{"compound": "triclinic MoWV8", "space_group": "P-1", "method": "r²SCAN", "volume per atom [Å3/atom]": 13.7}
{"compound": "Lu2C3N6", "space_group": "R32", "method": "r²SCAN", "remark": "without LO-TO splitting", "highest Γ-point phonon frequency [cm^-1]": 2093, "expt.": "Lu2C3N6 (R-3c): highest zone-centre phonon = 2080 cm⁻¹ (infrared)"}
{"compound": "HfZrSn2Se4Te4", "space_group": "C2/m", "method": "optPBE-vdW", "remark": "doubtful: it includes the strain energy of another functional's geometry", "HfSnSe2Te2–ZrSnSe2Te2 mixing energy (P-3m1 endmembers as reference) [meV/atom]": 0.219}
{"compound": "trigonal Sn2PtS3Se3", "space_group": "P3m1", "method": "r2SCAN+D3(BJ)", "ΔH_f [eV/atom]": -0.49}
{"compound": "rhombohedral VCr3S6", "space_group": "R-3", "method": "MACE-MPA-0 (machine-learned potential)", "remark": "not the ground state", "polycrystalline shear modulus in the Voigt-Reuss-Hill approximation [GPa]": 45.16, "Young's modulus (Voigt–Reuss–Hill average) [GPa]": 109.7, "C11 [GPa]": 136.3, "C12 [GPa]": 46.66, "C13 [GPa]": 30.43, "C33 [GPa]": 98.86}
{"compound": "cubic Sr2LuPO6", "space_group": "Fm-3m", "system": "started as C2/m", "method": "HSE06", "volume per atom [Å3/atom]": 11.7}
{"compound": "orthorhombic VCrPt4", "space_group": "Pmmm", "system": "+1.5% uniaxial strain along [010]", "method": "SevenNet-l3i5 (machine-learned potential)", "softest optical mode frequency at q = 0 (negative if unstable) [cm^-1]": 48.97}
{"compound": "Hg2InAlI4", "space_group": "P1", "system": "+1.5% biaxial strain in the (001) plane", "method": "PBEsol", "softest optical mode frequency at q = 0 (negative if unstable) [cm^-1]": 10.85}
{"compound": "HfTi2Fe6Sn3", "space_group": "Immm", "method": "PBEsol", "K_0 [GPa]": 203}
{"compound": "monoclinic LuTaS4", "space_group": "C2/c", "system": "+1.5% uniaxial strain along [001]", "method": "PET-MAD-S 1.6 (machine-learned potential)", "ΔE vs. the undeformed cell [meV/atom]": 1.892, "stress along the uniaxial loading direction (positive for tension) [GPa]": 1.937}
{"compound": "tetragonal CaLiSn", "space_group": "I4/mmm", "method": "HSE06", "theoretical energy gap [eV]": 0.00}
{"compound": "Ti6Al3C2N", "space_group": "Cm", "method": "MACE-MPA-0 (machine-learned potential)", "softest optical mode frequency at q = 0 (negative if unstable) [cm^-1]": 159.4}
{"compound": "cubic Sr3CaO4", "space_group": "Pm-3m", "method": "r²SCAN", "density ρ [g/cm^3]": 4.643, "mean nearest-neighbor separation [Å]": 2.541, "a-axis lattice constant [Å]": 5.082, "mean interatomic distance between strontium and its 6 nearest neighbouring atoms [Å]": 2.541, "mean interatomic distance between calcium and its 6 nearest neighbouring atoms [Å]": 2.541}
{"compound": "trigonal LiScTe2", "space_group": "P-3m1", "method": "LDA", "ΔH_f [eV/atom]": -1.23}
{"compound": "rhombohedral Be2CdZn2S5", "space_group": "R3m", "system": "+3% biaxial strain in the (11-20) plane", "method": "r²SCAN", "volume per atom [Å3/atom]": 19.2}
{"compound": "tetragonal Ag3Cu", "space_group": "I4/mmm", "method": "HSE06", "softest optical mode frequency at q = 0 (negative if unstable) [cm^-1]": 97.60}